DFT results

- Be2TeO [Cm]: PET-OMAD-S (machine-learned potential) mean atomic volume 16.2 Å³ per atom
- CaF2-type cobalt disilicide, biaxially strained by +3% in the (110) plane: r²SCAN+rVV10 mean atomic volume 12.8 Å³ per atom; vs expt.: unstrained CoSi2 (Fm-3m): volume = 12.87 Å³/atom (diffraction)
- sphalerite-type cadmium(II) telluride, +1% uniaxial strain parallel to [111]: Stillinger-Weber (force field) mean atomic volume 34.1 Å³ per atom; vs expt.: unstrained CdTe (F-43m): volume = 34.01 Å³/atom (diffraction)
- barium copper hafnium telluride BaCu2HfTe4 [I222]: PET-OMAD-S (machine-learned potential) mean atomic volume 31.0 Å³ per atom
- Bi2Sb4O8S [P-1]: MACE-MPA-0 (machine-learned potential) mean atomic volume 21.0 Å³ per atom
- molybdenum tungsten oxide MoW3O8 [Pm-3m]: SevenNet-l3i5 (machine-learned potential) mean atomic volume 11.0 Å³ per atom
- LiPt2Au9 [P-3m1]: r2SCAN meta-GGA mean atomic volume 16.8 Å³ per atom
- cesium fluoride CsF2 [I4/mmm]: WC mean atomic volume 20.6 Å³ per atom
- Sc3Te2Se [P-3m1], -3% uniaxial strain parallel to [0001]: MACE-MPA-0 (machine-learned potential) mean atomic volume 23.7 Å³ per atom
- Ti-Zn-Ir compound TiZnIr2 [P4/mmm]: GGA-PBEsol mean atomic volume 13.9 Å³ per atom
- Li4Ge4AsP3 [R3m]: HSE06 hybrid DFT mean atomic volume 19.2 Å³ per atom
- MoWGe4 [Cmmm]: r2SCAN meta-GGA mean atomic volume 15.1 Å³ per atom
- yttrium oxide Y4O [Pm-3m]: MACE-MPA-0 (machine-learned potential) mean atomic volume 24.8 Å³ per atom
- Hf-V compound HfV5 [Cmmm]: HSE06 hybrid DFT mean atomic volume 14.7 Å³ per atom
- Ag2HgSnS2Te2 [C2]: MACE-MPA-0 (machine-learned potential) mean atomic volume 29.9 Å³ per atom
- MgGeP2O8 [C2/m]: r²SCAN+rVV10 mean atomic volume 10.3 Å³ per atom